Calculated properties

crystal	space group	case	functional	remark	result	observed
K2NiF4-type Ba2ZrO4	-	-	revPBE0	-	calculated max. energy gap near E_F 5.392 eV; calculated E_gap (HOMO-LUMO) 5.392 eV	-
Mg2Cd2SeTe3	Pmm2	neutral Te vacancy (site 2 of 2), 32-atom cell	DD-r2SCANH	-	calculated max. energy gap near E_F 2.623 eV; calculated E_gap (HOMO-LUMO) 2.623 eV	-
ScAgCr2O8	I-4m2	neutral missing chromium atom (site 1 of 2), calculated in a cell of 36 atoms	RS-DDH	-	calculated max. energy gap near E_F 1.748 eV; calculated E_gap (HOMO-LUMO) 1.748 eV; total spin moment m_s of the cell 4 Bohr magnetons; maximum local spin moment 0.647 Bohr magnetons	-
hexagonal perovskite Ba3CaRu2O9	-	-	r2SCANh	not the ground state	calculated max. energy gap near E_F 1.496 eV; calculated E_gap (HOMO-LUMO) 1.496 eV; maximum local spin moment 1.354 Bohr magnetons	-
M'-LuTaO4	P2/c	hafnium dopant on a lutetium site, on 1 of 4 sublattice sites	hybrid DFT (HSE06)	-	calculated max. energy gap near E_F 4.084 eV; calculated E_gap (HOMO-LUMO) 1.138 eV; total spin moment m_s of the cell 1 Bohr magnetons; maximum local spin moment 0.702 Bohr magnetons	-
CaF2	Pnma	-	hybrid DFT (HSE06)	-	calculated max. energy gap near E_F 9.833 eV; calculated E_gap (HOMO-LUMO) 9.833 eV	CaF2 (Fm-3m): band gap = 12.0 eV (approximate value)
AgAlS2	P3m1	In substituting for Ag, 1 in 9	evGW@r2SCAN	-	calculated max. energy gap near E_F 2.106 eV; calculated E_gap (HOMO-LUMO) 2.106 eV	AgAlS2 (I-42d): band gap = 3.19 eV (the energy of the direct band-edge exciton, at 300 K, by thermoreflectance spectroscopy, on a single crystal)
CuCrO2	Cmcm	neutral missing chromium atom, calculated in a cell of 32 atoms	DD-RSH-CAM	-	calculated max. energy gap near E_F 1.425 eV; calculated E_gap (HOMO-LUMO) 0.909 eV; total spin moment m_s of the cell 2 Bohr magnetons; maximum local spin moment 2.647 Bohr magnetons	undoped CuCrO2 (R-3m): band gap = 3.2 eV
LiBeAs	P63mc	neutral beryllium-on-lithium antisite, calculated in a cell of 72 atoms	hybrid DFT (HSE06)	-	calculated max. energy gap near E_F 0.421 eV; calculated E_gap (HOMO-LUMO) 0.421 eV; total spin moment m_s of the cell 1 Bohr magnetons; maximum local spin moment 0.215 Bohr magnetons	-
Hg2SiTe4	I-42m	-	hybrid DFT (HSE06)	-	calculated max. energy gap near E_F 1.452 eV; calculated E_gap (HOMO-LUMO) 1.452 eV	-
LiSr3Be3B3O9F4	R3m	chlorine dopant on a fluorine site (3-fold site), on 1 of 8 sublattice sites	SG4	-	calculated max. energy gap near E_F 4.922 eV; calculated E_gap (HOMO-LUMO) 4.922 eV	-
Tl3TaS4	I-43m	molybdenum dopant on a tantalum site, on 1 of 4 sublattice sites	hybrid DFT (HSE06)	-	calculated max. energy gap near E_F 1.881 eV; calculated E_gap (HOMO-LUMO) 0.607 eV; total spin moment m_s of the cell 1 Bohr magnetons; maximum local spin moment 0.773 Bohr magnetons	undoped Tl3TaS4 (I-43m): band gap = 2.7 eV (optical absorption edge)
RbLaS2	R-3m	neutral missing rubidium atom, calculated in a cell of 28 atoms	r2SCAN0	-	calculated max. energy gap near E_F 3.711 eV; total spin moment m_s of the cell 1 Bohr magnetons; maximum local spin moment 0.072 Bohr magnetons	RbLaS2 (R-3m): optical gap = 3.84 eV (at room temperature, from photoluminescence excitation spectra, on an Eu-doped single crystal)
GaAl5P6	P-4m2	-	DFT (r2SCAN)	-	calculated max. energy gap near E_F 1.900 eV; calculated E_gap (HOMO-LUMO) 1.900 eV	-
Mg2CdHgTe4	I-4	-	DFT (LDA)	-	calculated max. energy gap near E_F 0.930 eV; calculated E_gap (HOMO-LUMO) 0.930 eV	-
CdSn2S3	Imm2	neutral missing sulfur atom (4-fold site), calculated in a cell of 30 atoms	DD-PBE0	-	calculated max. energy gap near E_F 1.207 eV; calculated E_gap (HOMO-LUMO) 1.207 eV	-
Be2La2O5	C2/c	bromine dopant on an oxygen site (site 3 of 4), on 1 of 20 sublattice sites	DFT (r2SCAN)	-	calculated max. energy gap near E_F 3.629 eV; calculated E_gap (HOMO-LUMO) 0.571 eV	-
GaAlTeS	P3m1	-	r2SCAN+rVV10	-	calculated max. energy gap near E_F 1.267 eV; calculated E_gap (HOMO-LUMO) 1.267 eV	-
ordered Sb2S0.5Te2.5	Pm	bismuth dopant on a tellurium site (site 5 of 5), dopant: Bi, 10%	DFT (r2SCAN)	-	calculated max. energy gap near E_F 0.298 eV; calculated E_gap (HOMO-LUMO) 0.000 eV	-
ordered Cd0.25Hg0.375Zn0.375S	P-4	-	DFT (LDA)	-	calculated max. energy gap near E_F 0.510 eV; calculated E_gap (HOMO-LUMO) 0.510 eV	-
ordered Cd0.75Zn0.25Se0.5Te0.5	Pmm2	neutral tellurium self-interstitial, calculated in a cell of 32 atoms	DFT (LDA)	-	calculated max. energy gap near E_F 0.247 eV; calculated E_gap (HOMO-LUMO) 0.247 eV	-
Ga2Te5	I4/m	copper dopant on a tellurium site (4-fold site), on 1 of 20 sublattice sites	r2SCAN+rVV10	doubtful	calculated max. energy gap near E_F 0.343 eV	Ga2Te5 (I4/m): smallest direct gap = 1.36 eV (film, optical absorption corrected for scattering)
Mg2CdSn3O6	P1	sulfur dopant on an oxygen site (site 2 of 3), on 1 of 12 sublattice sites	optB86b-vdW	-	calculated max. energy gap near E_F 1.444 eV; calculated E_gap (HOMO-LUMO) 1.444 eV	-
Ga3Al2N2P3	I-4m2	neutral N-on-P antisite (next to 4 Ga), 50-atom cell	r2SCAN+D4	-	calculated max. energy gap near E_F 0.434 eV; calculated E_gap (HOMO-LUMO) 0.434 eV	-
TlNiGaF6	P312	neutral nickel self-interstitial, calculated in a cell of 27 atoms	r2SCAN+rVV10	doubtful	calculated max. energy gap near E_F 0.590 eV	-
Hg3AsS4Cl	P63mc	-	DD-RSH-CAM	-	calculated max. energy gap near E_F 2.916 eV; calculated E_gap (HOMO-LUMO) 2.916 eV	band gap = 2.41 eV (optical absorption)
ordered Mg0.5Zn0.5Se0.25Te0.75	P1	-	DFT (r2SCAN)	-	calculated max. energy gap near E_F 1.331 eV; calculated E_gap (HOMO-LUMO) 1.331 eV	-
wurtz-stannite MgCu2SiS4	-	silver dopant on a copper site, dopant: Ag, 12.5%	hybrid DFT (HSE06)	-	calculated max. energy gap near E_F 2.998 eV; calculated E_gap (HOMO-LUMO) 2.998 eV	undoped MgCu2SiS4 (Pmn21): band gap = 3.2 eV (powder, UV/Vis/NIR diffuse reflectance)
Ba2MnO3	C2/c	rubidium dopant on a barium site (site 2 of 2), on 1 of 8 sublattice sites	hybrid DFT (HSE06)	not the ground state; doubtful	calculated max. energy gap near E_F 1.784 eV	-
CuInHf2O6	R3	neutral In-on-Hf antisite (site 1 of 2), 40-atom cell	r2SCAN+rVV10	-	calculated max. energy gap near E_F 1.419 eV; calculated E_gap (HOMO-LUMO) 0.000 eV	-
ScInN2	P3m1	-	AM05	-	calculated max. energy gap near E_F 1.227 eV; calculated E_gap (HOMO-LUMO) 1.227 eV	-
Sr2CoNbO6	Fm-3m	neutral oxygen self-interstitial, calculated in a cell of 40 atoms	RS-DDH	-	calculated max. energy gap near E_F 3.384 eV; calculated E_gap (HOMO-LUMO) 3.384 eV	-